Calculated properties

1. Th3Ni4I in No. 187: r2SCAN+rVV10 formation energy -0.55 eV/atom
2. Li2PdO2 in No. 71: r2SCAN meta-GGA formation energy -1.50 eV/atom
3. K2PtBr4 in P4/mmm: r2SCAN+rVV10 formation energy -1.27 eV/atom; vs measured: formation enthalpy = -915.2 kJ/mol, or -1.355 eV/atom (298.15 K, National Bureau of Standards selected thermochemical value)
4. Tl3AsSe4 in I-43m: r2SCAN meta-GGA formation energy -0.32 eV/atom
5. CrRhSb in No. 62: r2SCAN meta-GGA formation energy -0.25 eV/atom
6. LiIn2NbO6 in R3: r2SCAN+rVV10 formation energy -2.30 eV/atom
7. K2NiAs2 in No. 63: r2SCAN+rVV10 formation energy -0.53 eV/atom
8. UAsS in No. 129: r2SCAN meta-GGA formation energy -1.48 eV/atom
9. Li2ZrTe3 in No. 12: BEEF-vdW formation energy -0.91 eV/atom
10. Cu2CdI4 in No. 121: r2SCAN+rVV10 formation energy -0.39 eV/atom
11. Ca4PtO6 in No. 12: r2SCAN meta-GGA formation energy -2.56 eV/atom
12. Li2BaPd2 in I4/mmm: r2SCAN meta-GGA formation energy -0.41 eV/atom